## Ga5CoEr (No. 123)
DFT (r2SCAN) results
magnetic moment: 0.36 μB/atom

## ferric oxide (Fe2O3) (No. 167), -1% uniaxial strain along [0001]
DFT (PBE) results
magnetic moment: 0.40 μB/atom
measured: unstrained Fe2O3 (α (hematite), R-3c): saturation moment per atom 0.002 μB (in a saturating field, along perpendicular to [111], weak ferromagnetic moment of canted antiferromagnet)

## Mn2PAs (No. 31), -3% biaxial strain in the (001) plane
DFT (PBE) results
magnetic moment: 0.70 μB/atom

## VPtSe4 (C2/m), -2.4% biaxial strain in the (100) plane
RPBE results
magnetic moment: 0.20 μB/atom

## GeMn2O4 (Fd-3m)
AM05 results
remark: not the ground state
magnetic moment: 1.40 μB/atom

## Ni8CN (No. 123), spins ferromagnetic
DFT (PBEsol) results
magnetic moment: 0.30 μB/atom

## VCdO3 (No. 62)
PBE+U results
magnetic moment: 0.20 μB/atom
measured: net moment 0.2 μB/atom (roughly, at 2 K, by SQUID magnetometry, on a polycrystal)

## FeCoPtNi5 (P4/mmm), +2.4% uniaxial strain along [110], other dimensions held
DFT (PBE) results
magnetic moment: 1.03 μB/atom

## Al6Cu2NiMn3 (No. 10)
DFT (LDA) results
magnetic moment: 0.50 μB/atom

## Ni2S3O9 (No. 176)
DFT (r2SCAN) results
magnetic moment: 0.00 μB/atom

## Ga4Eu3Si6 (No. 164)
PBE+U results
magnetic moment: 1.62 μB/atom

## Ni2Rh (No. 164)
DFT (PBEsol) results
magnetic moment: 0.63 μB/atom

## NaLi2VO3 (P42/mnm)
PBE+U results
magnetic moment: 0.00 μB/atom

## V2Fe2BaO9 (No. 36)
PBE+U results
magnetic moment: 0.00 μB/atom

## FeAg2F5 (No. 141)
DFT (r2SCAN) results
magnetic moment: 0.62 μB/atom

## InVLi2O4 (No. 10)
DFT (PBEsol) results
magnetic moment: 0.25 μB/atom